DFT results

Q: What does PET-MAD-S 1.6 (machine-learned potential) give for In2Al3As3Bi2 (Imm2)?
A: The atomic volume is 29 Å³ per atom.

Task: estimate the QSGW result for PNO2F6 (C2/m, no. 12) (under 1 GPa).
Answer: calculated smallest valence-to-conduction band gap at the same k-point 11.47 eV

Q: What does HSE06+D3 give for HP1-SiS2 (P21/c) (-2.4% uniaxial strain along [001])?
A: The atomic volume is 24 Å³ per atom.
As measured, unstrained SiS2 (I-42d) has a volume of 21.34 Å³/atom (diffraction).

Task: estimate the vdW-DF3-opt2 result for Nb3Ru4In (R-3m, no. 166).
Answer: mean density of states in a window of roughly ±0.2 eV centred on E_F 1.058 states/eV per atom

Task: estimate the DFT-PBEsol result for hcp Co (P63/mmc, no. 194) (ε_[1-100] = -2.4%, uniaxial).
Answer: calculated bandgap 0.0 eV
Measurements on unstrained Co (P63/mmc) find a band gap of 0 eV (a metal, no gap).

Task: estimate the DFT (LDA) result for Fe4PtPdNi2 (Cmmm, no. 65) (under 2.5 GPa) (remark: doubtful).
Answer: MAE per atom (> 0 for easy axis) -0.054 meV atom⁻¹ and E_MCA/V (easy axis positive) -0.749 MJ/m³

Task: estimate the r2SCAN+rVV10 result for CsTaCl6 (C2/m, no. 12) (remark: doubtful: it includes the strain energy of another functional's geometry).
Answer: formation energy from the elements -1.9 eV per atom
In the lab, CsTaCl6 (phase not stated) shows a formation enthalpy of -1410 kJ/mol (single crystal, 298 K).

Q: What does DFT-PBEsol give for La2CoAg (P21/m, no. 11) (ε_[010] = +0.75%, uniaxial)?
A: The atomic volume is 24 Å³ per atom.